C7H11ClN2O2S (P-1): theory against experiment

Volume. Calculations give 9.81 Å³/atom with r2SCAN+rVV10. Measurements give 10.19 Å³/atom (100 K, diffraction).